Simulation summary

Calculations on H6 K2 Mn1 [No. 225] with GGA-PBEsol yield a volume of 14.6 Å^3/atom.

With PET-OMAD-S (machine-learned potential), we obtain for Ag4 Pd4 Pt1 [No. 139] a volume of 15.4 Å^3/atom.

With GGA-PBEsol, we obtain for Ir5 Nb1 [No. 10] a volume of 14.5 Å^3/atom.

With PET-OMat-S (machine-learned potential), we obtain for EuIrSn2 [Cmcm] a volume of 23.5 Å^3/atom.

Calculations on ordered Cd0.5Hg0.5Te [No. 62] with GGA-PBEsol yield a volume of 40.4 Å^3/atom.

With optPBE-vdW, we obtain for Co1 Cr1 Pt2 [No. 139] (remark: not the ground state) a volume of 13.8 Å^3/atom. As measured, Co1 Cr1 Pt2 (P4/mmm) has a volume of 13.66 Å³/atom (diffraction).

Calculations on ordered BaScAuTe0.5Se2.5 [No. 6] with PET-MAD-S 1.6 (machine-learned potential) yield a volume of 27.2 Å^3/atom.

Calculations on Zn7S3Te3Se [Cm] with r²SCAN yield a volume of 23.6 Å^3/atom.

With r²SCAN, we obtain for Al1 Ir1 Rh1 Ti1 [No. 44] a volume of 14.1 Å^3/atom.

With PET-OMat-S (machine-learned potential), we obtain for ordered VSe0.75S0.25 [No. 6] a volume of 15.5 Å^3/atom.

With GGA-PBEsol, we obtain for CsCl-type PdIn a volume of 17.1 Å^3/atom.

With rev-vdW-DF2, we obtain for WMo2SSe5 [Cm] a volume of 20.1 Å^3/atom.

Calculations on Ba2SnO4 (dibarium stannate) [No. 40] with SevenNet-0 (machine-learned potential) yield a volume of 20.4 Å^3/atom. Experiment gives Ba2SnO4 (I4/mmm) a volume of 16.17 Å³/atom (diffraction).

With GGA-PBEsol, we obtain for Cs4TeSeO8 [Cmmm] a volume of 17.6 Å^3/atom.

Calculations on H2 S1 Se3 V2 [No. 6] with optB88-vdW yield a volume of 15.1 Å^3/atom.

Calculations on VMo [P4/nmm] with r²SCAN yield a volume of 14.3 Å^3/atom.

With r²SCAN+D3(BJ)-ATM, we obtain for Al2 As1 Ga4 P5 [No. 1] a volume of 20.5 Å^3/atom.

Calculations on Sr3CaRh2Ag2N2 [Fmmm] with r²SCAN+SOC yield a volume of 21.4 Å^3/atom.

With MACE-MPA-0 (machine-learned potential), we obtain for ZnAlNO [Pca21] a volume of 11.4 Å^3/atom.

Calculations on Pb3 S3 Se2 Sn2 [No. 107] with HSE06 yield a volume of 27.3 Å^3/atom.

With EAM (force field), we obtain for TiCoAgAl [P4mm] (remark: doubtful: it relaxed to a cell whose proportions differ from the given one's by over 8%) a volume of 15.7 Å^3/atom.

Calculations on Bi1 Hf1 V1 [No. 139] with PET-OMat-S (machine-learned potential) yield a volume of 21.8 Å^3/atom.

With GGA-PBEsol, we obtain for Ga1 Lu1 O3 [No. 63] a volume of 10.4 Å^3/atom.

With SevenNet-l3i5 (machine-learned potential), we obtain for Ni1 Si2 Y2 [No. 12] a volume of 19.0 Å^3/atom.